DFT results

Q: What does r²SCAN give for cubic Cu2ZrGa (space group Fm-3m, No. 225)?
A: The ħω_p is 5.62 eV, the root-mean-square Fermi velocity is 7.93 ×10⁵ m/s and the figure of merit ρ0λ is 12.4 ×10⁻¹⁶ Ω m².

Task: estimate the r²SCAN result for hexagonal Mg2WB6 (space group P6/mmm, No. 191).
Answer: formation energy from the elements -0.29 eV atom⁻¹

Task: estimate the r²SCAN+rVV10 result for K3Ta2S11 (space group C2/c).
Answer: nearest-neighbour S–S distance 2.08 angstrom, closest Ta–S contact distance 2.23 angstrom and closest K–S contact distance 3.20 angstrom

Task: estimate the r²SCAN result for the Mössbauer signal from 151Eu nuclei in cubic EuHg2In (space group Fm-3m, No. 225).
Answer: Eu Mössbauer shift δ (w.r.t. EuF3) -9.9 mm/s and europium nuclear quadrupole coupling e²Qq 0.05 mm/s

Task: estimate the r²SCAN result for rhombohedral Sc (space group R-3m, No. 166).
Answer: elastic shear modulus 35.2 GPa, Young's modulus 87.4 GPa, Poisson ratio (ν) 0.24, density 2.99 g/cm³, bulk modulus B 55.9 GPa and universal anisotropy index A^U 0.29
In experiments on Sc (P63/mmc), the shear modulus is 29.1 GPa (CRC handbook value), the Young's modulus is 78 GPa (polycrystal, 298 K), the Poisson's ratio is 0.279 (polycrystal, 295 K) and the density is 3 g/cm³ (298 K). In experiments on Sc (hcp, P63/mmc), the bulk modulus is 54.6 GPa.

Q: What does r²SCAN give for monoclinic PbSn(PO4)2 (space group P2_1/c, No. 14)?
A: The formation energy from the elements is -2.18 eV atom⁻¹.

Task: estimate the r²SCAN+rVV10 result for monoclinic Tl2U2SnSe6 (space group C2/m, No. 12).
Answer: calculated E_gap 0.00 eV

Task: estimate the r²SCAN+rVV10 result for orthorhombic La2MgAlSe5 (space group Cmc2_1, No. 36).
Answer: mean net atomic charge of La from Bader analysis 1.71 e, mean net atomic charge of Mg from Bader analysis 1.68 e, mean net atomic charge of Al from Bader analysis 2.21 e and mean net atomic charge of Se from Bader analysis -1.46 e